Calculated properties

With r2SCAN, we obtain for K$_{2}$CP$_{2}$ in C2/m, monoclinic a mean atomic volume of 29 Å3/atom.
With PBEsol, we obtain for BaZrPb2O6 in P4mm a mean atomic volume of 15 Å3/atom.
Calculations on Ru$_{6}$PtNi$_{2}$ in P$\bar{3}$m1, trigonal (P = 1.5 GPa) with HSE06 yield a mean atomic volume of 13 Å3/atom.
Calculations on SbSeI in Pnma, orthorhombic ((001) plane strained biaxially by +0.75%) with r²SCAN+D3(BJ) yield a mean atomic volume of 32 Å3/atom. In the lab, unstrained SbSeI (Pnma) shows a volume of 31.15 Å³/atom (diffraction).
With HSE06, we obtain for BaFeS$_{2}$O$_{8}$ in P$\bar{3}$m1, trigonal a mean atomic volume of 15 Å3/atom.
With MACE-MPA-0 (machine-learned potential), we obtain for Au3Cu7 in C2/m (+2.4% uniaxial strain along [100]) a mean atomic volume of 14 Å3/atom.
With r2SCAN, we obtain for La$_{4}$RhAu$_{2}$In in R$\bar{3}$m, rhombohedral (P = 3 GPa) a mean atomic volume of 26 Å3/atom.
With HSE06, we obtain for LiAlSiGeO$_{6}$ in P2, monoclinic ((010) plane strained biaxially by +0.5%) a mean atomic volume of 14 Å3/atom.
With MACE-MPA-0 (machine-learned potential), we obtain for NbRu$_{2}$Al in P4/mmm, tetragonal ((100) plane strained biaxially by -1%) a mean atomic volume of 15 Å3/atom. Experiment gives unstrained NbRu2Al (Fm-3m) a volume of 14.43 Å³/atom (diffraction).
Calculations on PtSiGe in P4$_{2}$/mmc, tetragonal with MACE-MPA-0 (machine-learned potential) yield a mean atomic volume of 18 Å3/atom.
Calculations on ordered NbW$_{0.5}$Mo$_{0.5}$ in Fm$\bar{3}$m, cubic with MS1 yield a mean atomic volume of 17 Å3/atom.
With PBEsol, we obtain for NbZrW$_{2}$C$_{4}$ in P2/m, monoclinic a mean atomic volume of 11 Å3/atom.
With PET-OMat-S (machine-learned potential), we obtain for Pt$_{5}$Pd in P4/mmm, tetragonal a mean atomic volume of 16 Å3/atom.
With PET-OMat-S (machine-learned potential), we obtain for Ti2HfVN4 in R3m a mean atomic volume of 10 Å3/atom.
Calculations on YCo$_{2}$In in Pmma, orthorhombic with PBEsol yield a mean atomic volume of 17 Å3/atom.
Calculations on BaAl2ZrO6 in P4/mmm (at 5 GPa) with rigid-ion Morse (force field) yield a mean atomic volume of 10 Å3/atom.